Simulation summary

When InAl5As6 (space group C222) is calculated with DFT-PBEsol, the average volume per atom is 23.7 Å^3/atom.
When NaCsSeO4 (space group I-4) is calculated with MS-B86bl, the average volume per atom is 25.1 Å^3/atom.
We ran DFT-PBEsol on CaPbS2 (space group R-3m) and found that its average volume per atom is 24.2 Å^3/atom.
When TiNiSi4 (space group R-3m) (-0.75% uniaxial strain along [11-20]) is calculated with PET-OMat-S (machine-learned potential), the average volume per atom is 14.8 Å^3/atom.
We ran GFN1-xTB (tight binding) on Ti6O (space group P-31m) and found that its average volume per atom is 15.8 Å^3/atom. In experiments on it, the volume is 15.43 Å³/atom (diffraction).
We ran MACE-MPA-0 (machine-learned potential) on ZrCo2P2 (space group P-3m1) (at 3 GPa) and found that its average volume per atom is 13.8 Å^3/atom.
We ran OFR2 on HfAgGa2 (space group P4/mmm) and found that its average volume per atom is 16.8 Å^3/atom.
We ran MS-PBEl on NbV3Ni8 (space group Immm) (+1% biaxial strain in the (001) plane) and found that its average volume per atom is 11.9 Å^3/atom.
We ran optB88-vdW on NiSi (space group Pmmn) and found that its average volume per atom is 11.8 Å^3/atom. In experiments on NiSi (Pnma), the volume is 12.15 Å³/atom (diffraction).
When CsSrH2F (space group P4/mmm) is calculated with r2SCAN+D3(BJ)-ATM, the average volume per atom is 22.1 Å^3/atom.
We ran DFT-HSE06 on Sn4Ge7Si (space group P3m1) (-2% biaxial strain in the (0001) plane) and found that its average volume per atom is 25.7 Å^3/atom.
When Rb2ZrF4Cl2 (space group C2/m) is calculated with SevenNet-0 (machine-learned potential), the average volume per atom is 23.6 Å^3/atom.
We ran DFT-PBEsol on LuGe2NbO8 (space group I-4) and found that its average volume per atom is 10.4 Å^3/atom.
When Sc4PdNi2Cu (space group R-3m) (-0.5% biaxial strain in the (10-10) plane) is calculated with MACE-MPA-0 (machine-learned potential), the average volume per atom is 16.8 Å^3/atom.
When Ta2NbCo6Ga3 (space group Immm) is calculated with DFT-HSE06, the average volume per atom is 13.1 Å^3/atom.
When CaMgAsCl (space group R-3m) is calculated with r2SCAN+D4, the average volume per atom is 24.5 Å^3/atom.
When MgScIrNi (space group F-43m) is calculated with DFT (LDA), the average volume per atom is 14.5 Å^3/atom.
We ran r2SCAN+D3(BJ)-ATM on In3Al2Sb2As3 (space group R3m) (-2% uniaxial strain along [1-100]) and found that its average volume per atom is 28.2 Å^3/atom.
We ran PET-OMat-S (machine-learned potential) on Al3PAsSb (space group C222) (-2% uniaxial strain along [010]) and found that its average volume per atom is 24.5 Å^3/atom.
When LaY2LuO6 (space group P3m1) (-1.5% biaxial strain in the (0001) plane) is calculated with DFT-r2SCAN, the average volume per atom is 13.9 Å^3/atom.
When antifluorite Li2O (+0.8% uniaxial strain along [110]) is calculated with DFT-r2SCAN, the average volume per atom is 8.0 Å^3/atom. As measured, unstrained Li2O (Fm-3m) has a volume of 8.18 Å³/atom (diffraction).
When RbSnSb (space group R3m) is calculated with DFT-r2SCAN, the average volume per atom is 39.4 Å^3/atom.
We ran DFT-PBEsol on Ba2ZrGeO6 (space group Fm-3m) and found that its average volume per atom is 13.1 Å^3/atom.
We ran MACE-MPA-0+D3(BJ) (machine-learned potential) on Li2SOH2 (space group Pmn21) and found that its average volume per atom is 11.0 Å^3/atom.